First-principles data

blythite (Mn₅Si₃O₁₂) was studied in HSE06+D3 (remark: D3 may have made this false), where its average volume per atom equals 10.1 Å3/atom. In experiments on it, the volume is 10.40 Å³/atom (diffraction). Within OFR2, pyrite-type NiS₂ is found to have an aggregate shear modulus of 64.5 GPa, a Young's modulus (isotropic average) of 160 GPa, a Poisson's ratio of a randomly oriented polycrystal of 0.236, an elastic stiffness constant C11 of 188 GPa, an elastic stiffness constant C12 of 57.4 GPa and an elastic stiffness constant C13 of 57.4 GPa. Within DFT-PBEsol, Cs₃Nb₂AsSe₁₁ [Cc, #9] is found to have a heat of formation of -0.76 eV per atom. Within vdW-DF-cx, monoclinic Ga₂S₃ is found to have an average volume per atom of 21.3 Å3/atom. In the lab, it shows a volume of 21.34 Å³/atom (294 K, diffraction). HgIn2Te4 [I-42m] was studied in vdW-DF-cx, where its aggregate shear modulus equals 14.4 GPa, its Young's modulus (isotropic average) equals 37.2 GPa, its Poisson's ratio of a randomly oriented polycrystal equals 0.288, its elastic stiffness constant C11 equals 41.8 GPa, its elastic stiffness constant C12 equals 26.8 GPa and its elastic stiffness constant C13 equals 22.0 GPa. Measurements on HgIn2Te4 (I-42m) find a C11 of 43.1 GPa (defect stannite, single crystal, 77 K, ultrasonic), a C12 of 25.4 GPa (defect stannite, single crystal, 77 K or room temperature, ultrasonic pulse superposition) and a C13 of 21.8 GPa (defect stannite, single crystal, ultrasonic pulse superposition). Within BLYP, Cu₃CdTi₄O₁₂ [Im3̄, #204] is found to have an average volume per atom of 10.7 Å3/atom. Experimentally, it has a volume of 10.09 Å³/atom (diffraction). Within optB86b-vdW, A15 V₃Ga [Pm3̄n, #223] is found to have a heat of formation of -0.18 eV per atom. Within HSEsol, K2FeGe3Se8 [P21] is found to have an average volume per atom of 28.8 Å3/atom. As measured, it has a volume of 28.22 Å³/atom (153 K, diffraction).